DFT results

* rhombohedral Sr2BN2I (R-3m): PBEsol volume 23 Å³ per atom [measured: Sr2BN2I (P21/m): volume = 23.97 Å³/atom (diffraction)]
* orthorhombic VNO2F6 (Cmmm), external pressure of 3 GPa: DSH calculated band gap 7.9 eV
* tetragonal Mg3SnTe4 (P4/mmm): vdW-DF energy of formation -0.7 eV per atom
* rhombohedral CaRuPb2O6 (R-3): HISS density of states within about 0.2 eV of the Fermi level 0.220 states/eV per atom, spin polarisation near the Fermi level 99.96 %, largest spin moment on one atom 1.738 μB
* cubic NbMo2 (Fd-3m): r2SCAN+rVV10 volume 17 Å³ per atom
* zinc-blende Si0.5Ge0.5, under biaxial strain of -1.2% in the (110) plane: LDA calculated smallest direct gap 1.551 eV
* trigonal ZrPtSSe3 (P3m1): HISS+SOC calculated band gap 0.7 eV
* monoclinic Sr6Te2S3Se (C2): RS-DDH calculated band gap 3.2 eV